compound, symmetry, system, functional, remark, result, experiment
Hf₂NiZnN(101) slab, P4/nmm, 13.0 Å thick, r²SCAN+rVV10, -, N(E) within ~0.2 eV of E_F 0.522 states/eV per atom, -
NaCaP, F4̄3m, -, DFT (PBEsol), -, theoretical bandgap energy 1.83 eV, -
In₂Sb₄S₈ClF, Cm, -, DFT-LDA, -, theoretical bandgap energy 1.35 eV, -
MgCuInTe3, Cm, "Ga substituting for In, 1 in 6", r2SCAN meta-GGA, -, substitutional energy 0.18 eV, -
LaPTe(010) slab, Pnma, 4.0 Å thick, r2SCAN meta-GGA, -, surface energy 0.56 J/m², -
WIr2Rh, Amm2, "neutral Ir vacancy (site 3 of 3), 32-atom cell", r2SCAN meta-GGA, -, N(E) within ~0.4 eV of E_F 0.592 states/eV per atom, -
Zr₆GeBi₂(101̄0) slab, P6̄2m, 19.8 Å thick, DFT (PBEsol), -, surface energy 1.41 J/m², -
InGa₇P₆Sb₂, Pm, "In_Sb⁰ center (next to 3 Ga and 1 In), 32 atoms/cell", HSE06 hybrid DFT, -, theoretical E_LUMO − E_HOMO 0.000 eV, -
CaRuP, P4/nmm, "(101) surface, 10.4 Å film", HSE06 hybrid DFT, doubtful: it includes the strain energy of another functional's geometry, surface energy 1.08 J/m², -
HfAu₅(100) slab, C2/m, 13.2 Å thick, HSE06 hybrid DFT, -, E_vac − E_F 4.94 eV, -
Sr₂SiS₄, Ama2, "V_Si⁰ center, 28 atoms/cell", HSE06 hybrid DFT, -, theoretical max. energy gap near E_F 2.631 eV; theoretical E_LUMO − E_HOMO 2.631 eV, "undoped Sr2SiS4 (monoclinic P21/m): band gap 4.35 eV (powder, diffuse reflectance)"
ZrPdAg, P6₃/mmc, "Zr_Pd⁰ center, 36 atoms/cell", mBEEF, -, N(E) within ~0.4 eV of E_F 0.716 states/eV per atom, -
AuAgIn₄(101) slab, P4/mmm, 7.6 Å thick, DFT (PBEsol), -, surface energy 0.66 J/m², -
AgAuSn, F-43m, "(110) surface, 9.0 Å film", r2SCAN meta-GGA, doubtful, N(E) within ~0.2 eV of E_F 0.276 states/eV per atom, -
In₅Al₂SiSb₆, P1, middle pair, r2SCAN meta-GGA, -, theoretical max. energy gap near E_F 0.670 eV; theoretical E_LUMO − E_HOMO 0.000 eV, -
Sr3PbTe4, P4/mmm, "neutral Pb vacancy, 32-atom cell", HSE06 hybrid DFT, -, theoretical max. energy gap near E_F 1.525 eV; theoretical E_LUMO − E_HOMO 0.366 eV, -
PdNi₃In₆(112̄0) slab, P3m1, 4.4 Å thick, r2SCAN meta-GGA, -, E_vac − E_F 4.37 eV, -
Ba2TiNbO6, Fm-3m, "Pb substituting for Ti, 1 in 4", DFT (PBEsol), -, unit-cell parameter a 8.221 angstrom; mean dopant-site bond length (CN = 6) 2.315 angstrom; per-atom volume change ΔV/V_0 6.684 %, -
Cd4HgS3Te2, Cm, "(010) surface, 8.6 Å film", r²SCAN+D4, -, theoretical bandgap energy 1.77 eV, -
Cs2Sn2O3, R-3m, -, SevenNet-0 (machine-learned potential), -, C44 5.32 GPa; Poisson's ratio (Voigt–Reuss–Hill average) 0.223, -
A15 Nb₃Ge, Pm3̄n, "Na_Ge center, site fraction 1/8", PET-OMat-S (machine-learned potential), -, substitutional energy 4.95 eV, -
Y₂Fe₃Si, P6₃/mmc, "Gd_Y center, site fraction 1/12", PET-OMat-S (machine-learned potential), -, substitutional energy 0.11 eV, -
YScAl₂N₄(112̄0) slab, R3m, 7.8 Å thick, rev-vdW-DF2, -, theoretical smallest direct gap 1.040 eV, -
Nb3Te, Pm-3n, "Sc substituting for Nb, 1 in 24", r²SCAN+SOC, -, N(E) within ~0.4 eV of E_F 0.483 states/eV per atom, -
Zr₅AlSb₃, P6₃/mcm, "Sn_Al center, site fraction 1/4", r2SCAN meta-GGA, -, unit-cell parameter a 8.722 angstrom; c-axis length 5.860 angstrom; mean dopant-site bond length (CN = 8) 2.873 angstrom; per-atom volume change ΔV/V_0 1.050 %, -
D019 Ti₃Sn(101̄1) slab, -, 3.4 Å thick, HSE06 hybrid DFT, -, E_vac − E_F 3.82 eV, -
Zr₃ZnO(110) slab, Cmcm, 9.7 Å thick, HSE06 hybrid DFT, -, E_vac − E_F 3.38 eV, -
SrPb2F6, Immm, "(001) surface, 12.4 Å film", HLE16, -, electron affinity (EA) 1.98 eV, -
Mg₈SiGe₃, Pm3̄m, "Sb_Ge center, site fraction 1/6", PET-OMat-S+D3(BJ) (machine-learned potential), -, substitutional energy 0.24 eV, -
KMgAuSe₂, P2/c, "Mg_Au⁰ center, 30 atoms/cell", r2SCAN meta-GGA, -, theoretical max. energy gap near E_F 1.459 eV; theoretical E_LUMO − E_HOMO 0.000 eV, -
PtAu₃, -, "(110) thin film, around 8 Å thick, {100} surface in the parent cubic setting, substitutional Cu on the outermost Au sites", DFT-LDA, -, E_vac − E_F 4.75 eV, -
K3Mn2O8, R-3m, "neutral K vacancy (6-fold site), 26-atom cell", r2SCAN meta-GGA, -, average outward displacement of the defect's nearest neighbors 0.028 angstrom; maximum change in position of a host atom 0.086 angstrom, -